First-principles data

CuSeS (space group P213), wavelength: 633, thickness: 200 by PBEsol, from the optical spectrum → free-carrier plasma energy 3.87 eV
orthorhombic platinum silicide by r2SCAN, from the optical spectrum → free-carrier plasma energy 4.86 eV; vs observed: PtSi (Pnma): plasma energy = 3.69 eV (film, IR ellipsometry)
KMo3Te3 (space group P63/m), wavelength: 633, thickness: 10 by r2SCAN+rVV10, from the optical spectrum → free-carrier plasma energy 1.57 eV
YCa₂S₃ (space group P3̄m1, no. 164) by r2SCAN, from the optical spectrum → free-carrier plasma energy 3.42 eV
CdPd₂Ca₂ (space group Immm, no. 71), wavelength: 633, thickness: 10 by PBE, from the optical spectrum → free-carrier plasma energy 5.04 eV
YZrSe2 (space group R-3m) by r2SCAN, from the optical spectrum → free-carrier plasma energy 4.07 eV
Ta₂TiS₆ (space group P3̄1m, no. 162) by r2SCAN+rVV10, from the optical spectrum → free-carrier plasma energy 3.94 eV
NiThSi₂ (space group Cmcm, no. 63) by r2SCAN, from the optical spectrum → free-carrier plasma energy 3.70 eV
CaAu2 (space group I4/mmm), wavelength: 633, thickness: 10 by PBE, from the optical spectrum → free-carrier plasma energy 4.78 eV
Li2Al (space group Cmcm) by r2SCAN, from the optical spectrum → free-carrier plasma energy 4.91 eV
Y5In3 (space group P63/mcm), wavelength: 633, thickness: 10 by r2SCAN, from the optical spectrum → free-carrier plasma energy 1.63 eV
Pt4Al4Si3 (space group P-43m) by r2SCAN, from the optical spectrum → free-carrier plasma energy 3.98 eV
LiSb₂ (space group P4/mmm, no. 123) by r2SCAN, from the optical spectrum → free-carrier plasma energy 9.48 eV
CaCdPb (space group P-62m) by r2SCAN, from the optical spectrum → free-carrier plasma energy 2.11 eV
Ru₆Sc₂C (space group Fm3̄m, no. 225) by r2SCAN, from the optical spectrum → free-carrier plasma energy 4.68 eV
LiGe (space group P4/mmm, no. 123), wavelength: 633, thickness: 10 by PBEsol, from the optical spectrum → free-carrier plasma energy 9.56 eV